| crystal | symmetry | system | expt. | method | remark | volume [Å³ per atom] |
|---|---|---|---|---|---|---|
| ordered BaHfSe1.5Te1.5 | #187 | P = 1 GPa | - | SevenNet-l3i5 (machine-learned potential) | - | 31.5 |
| MnGa4 | Im-3m | -3% uniaxial strain along [110] | - | PBE | - | 17.4 |
| hexagonal WSi2 | P6422 | - | WSi2 (I4/mmm): volume 13.48 Å³/atom (diffraction) | PBE | - | 13.7 |
| C54 TiSi2 | Fddd | at 4.5 GPa | TiSi2 (Fddd) at ambient pressure: volume 14.14 Å³/atom (diffraction) | LAK | - | 13.7 |
| Ti2TaW3 | P3m1 | +1.6% biaxial strain in the (0001) plane | - | EAM (force field) | - | 17.3 |
| H2NiO2 | P-3m1 | -0.75% biaxial strain in the (0001) plane | unstrained H2NiO2 (P-3m1): volume 7.80 Å³/atom (293 K, diffraction) | LDA+U | - | 7.0 |
| C1 Mo2 N1 Ti2 | #119 | P = 12 GPa | - | r2SCAN | - | 11.9 |
| Li2Mn2CoO8 | C2/m | - | - | PBEsol | doubtful | 10.0 |
| Mg1 O4 Sc2 | #139 | - | - | r2SCAN | - | 10.8 |
| Hf1 O2 | #137 | [100] axis strained uniaxially by +0.8% | unstrained Hf1 O2 (P21/c): volume 11.53 Å³/atom (diffraction) | PBEsol | - | 11.0 |
| In1 O4 Sc1 Zn1 | #160 | - | - | LDA | - | 12.2 |
| As1 Ga1 | #194 | P = 8 GPa | As1 Ga1 (F-43m) at ambient pressure: volume 22.59 Å³/atom (diffraction) | PBEsol | - | 17.4 |
| Al1 B2 N3 | #8 | [001] axis strained uniaxially by +2% | - | PET-OMAD-S (machine-learned potential) | - | 8.7 |
| Se2 Ta3 Te6 W1 | #156 | - | - | rev-vdW-DF2 | - | 25.3 |
| NiSi2 | Fm-3m | - | volume 13.17 Å³/atom (diffraction) | PBEsol | - | 13.1 |
| CsCl-type CsAu | - | - | volume 38.60 Å³/atom (293 K, diffraction) | PBE | - | 42.1 |
| O8 Pt3 Rh1 | #10 | - | - | vdW-DF2 | - | 11.8 |
| As1 Ba1 Cd1 F1 | #129 | [001] axis strained uniaxially by +3% | - | PBEsol | - | 22.9 |
| O1 Os1 Sn1 | #31 | - | - | MACE-MPA-0+D3(BJ) (machine-learned potential) | doubtful: it relaxed to a cell whose proportions differ from the given one's by over 8% | 14.9 |
| zinc-blende GeC | - | - | - | r2SCAN | - | 11.9 |
| Nb1 Se8 W3 | #187 | +3% (0001) biaxial strain | - | GFN1-xTB (tight binding) | - | 19.5 |
| ordered Al0.5In0.5GaS3 | #146 | - | - | PET-OMat-S (machine-learned potential) | - | 19.5 |
| Mo1 Pd6 Si6 | #191 | - | - | PET-OMat-S (machine-learned potential) | - | 15.1 |
| CoPdSbAs | Pmm2 | - | - | PBEsol | - | 16.7 |